As measured, CoAs (Pnma) has a bulk modulus of 123 GPa (MnP-type orthorhombic, high-pressure diffraction).
Q: What does PBEsol give for cobalt monoarsenide in #62?
A: The bulk modulus K is 180 GPa.